When Ga2Al6N5P3 in Cm is calculated with r²SCAN, the cell length a is 5.834 angstrom, the lattice parameter b is 3.369 angstrom and the c-axis lattice parameter is 22.70 angstrom.
When In5Ga3N8 in Pm is calculated with r²SCAN, the cell length a is 5.928 angstrom, the lattice parameter b is 3.395 angstrom and the c-axis lattice parameter is 11.06 angstrom.
We ran r²SCAN on CdSnPSb in Cc and found that its cell length a is 8.844 angstrom, its lattice parameter b is 8.854 angstrom, its c-axis lattice parameter is 7.468 angstrom and its interaxial angle β in the conventional cell is 125.3 degrees.
When Cu4Zn3 in I4/mmm is calculated with r²SCAN, the cell length a is 2.962 angstrom and the c-axis lattice parameter is 19.74 angstrom.
We ran r²SCAN on LiScTi2O6 in Pmc2_1 and found that its cell length a is 7.458 angstrom, its lattice parameter b is 5.081 angstrom and its c-axis lattice parameter is 5.356 angstrom.
When Sc3ZrO in Pm-3m is calculated with r²SCAN, the cell length a is 4.520 angstrom.
We ran r²SCAN on the point defect In_{Al} in chalcopyrite CuAlSe2 (1 of 8 replaced) and found that its cell length a is 5.621 angstrom, its c-axis lattice parameter is 11.12 angstrom, its average distance from the dopant site to its 4 nearest neighbors is 2.585 angstrom and its volume change per atom is 1.647 %.
We ran r²SCAN on WRuB4 in P-6m2 and found that its cell length a is 2.919 angstrom, its c-axis lattice parameter is 7.487 angstrom, its mass per unit volume is 9.863 g cm⁻³, its mean NN distance is 1.950 angstrom and its shortest interatomic distance is 1.818 angstrom.
When MgBeZn2Te4 in P3m1 is calculated with r²SCAN, the cell length a is 4.285 angstrom and the c-axis lattice parameter is 14.26 angstrom.
When CoCu4Al2 in I4mm is calculated with r²SCAN, the cell length a is 2.655 angstrom and the c-axis lattice parameter is 24.84 angstrom.
When MgYPd in P-62m is calculated with r²SCAN, the cell length a is 7.459 angstrom and the c-axis lattice parameter is 4.045 angstrom.
When the point defect Zr_{Hf} in SrCaHf2O6 in Imm2 (1 of 6 replaced) is calculated with r²SCAN, the cell length a is 5.767 angstrom, the lattice parameter b is 8.051 angstrom, the c-axis lattice parameter is 5.734 angstrom, the average distance from the dopant site to its 6 nearest neighbors is 2.093 angstrom and the volume change per atom is 0.296 %.
We ran r²SCAN on Ti substituting for Sc in Ra2ScCuO4 in P4/mmm (1 in 4) and found that its cell length a is 4.180 angstrom, its c-axis lattice parameter is 7.915 angstrom, its average distance from the dopant site to its 6 nearest neighbors is 2.020 angstrom and its volume change per atom is -1.840 %.
We ran r²SCAN on A15 V3Sb and found that its cell length a is 4.905 angstrom. In experiments on it, a = 4.94 Å (diffraction).
We ran GGA-PBEsol on the point defect Y_{Pb} in scrutinyite (PbO2) (1 of 8 replaced) and found that its cell length a is 5.150 angstrom, its lattice parameter b is 5.852 angstrom, its c-axis lattice parameter is 5.481 angstrom, its average distance from the dopant site to its 6 nearest neighbors is 2.258 angstrom and its volume change per atom is 0.296 %.
When CaAu2Al in P6_3/mmc is calculated with r²SCAN, the cell length a is 4.461 angstrom and the c-axis lattice parameter is 9.650 angstrom.
We ran r²SCAN on Pb substituting for As in Cs2RbAsF6 in Fm-3m (1 in 4) and found that its cell length a is 9.519 angstrom, its average distance from the dopant site to its 6 nearest neighbors is 2.210 angstrom and its volume change per atom is 2.813 %.
We ran r²SCAN on NbAs2 in C2/m and found that its cell length a is 9.374 angstrom, its lattice parameter b is 3.421 angstrom and its c-axis lattice parameter is 7.839 angstrom. In experiments on it, a = 9.356, c = 7.797 Å (monoclinic C12/m1, powder XRD, on the paper's own axes).
We ran r²SCAN on Ba2BiSbO6 in C2/m and found that its cell length a is 10.46 angstrom, its lattice parameter b is 6.041 angstrom and its c-axis lattice parameter is 6.094 angstrom.
We ran r²SCAN on the point defect Sr_{Ba} in Ba2HfZrO6 in Fm-3m (1 of 8 replaced) and found that its cell length a is 8.356 angstrom, its average distance from the dopant site to its 12 nearest neighbors is 2.928 angstrom and its volume change per atom is -0.502 %.
We ran r²SCAN on the point defect In_{Zn} in MgCdZnSe3 in Cm (1 of 6 replaced) and found that its cell length a is 13.91 angstrom, its lattice parameter b is 4.235 angstrom, its c-axis lattice parameter is 5.947 angstrom, its average distance from the dopant site to its 4 nearest neighbors is 2.723 angstrom and its volume change per atom is 2.282 %.
We ran r²SCAN on Hf2TiCrN4 in I-4m2 and found that its cell length a is 4.412 angstrom and its c-axis lattice parameter is 8.737 angstrom.
We ran r²SCAN on Mg substituting for Zn in CaZnAl in C2/m (1 in 12) and found that its cell length a is 9.656 angstrom, its lattice parameter b is 5.598 angstrom, its c-axis lattice parameter is 5.598 angstrom, its average distance from the dopant site to its 6 nearest neighbors is 2.856 angstrom and its volume change per atom is 1.510 %.
When Zn substituting for Ga (site 2 of 2) in SrPd2Ga in C2/m (1 in 9) is calculated with r²SCAN, the cell length a is 9.892 angstrom, the lattice parameter b is 5.712 angstrom, the c-axis lattice parameter is 8.857 angstrom, the average distance from the dopant site to its 6 nearest neighbors is 2.586 angstrom and the volume change per atom is -0.181 %.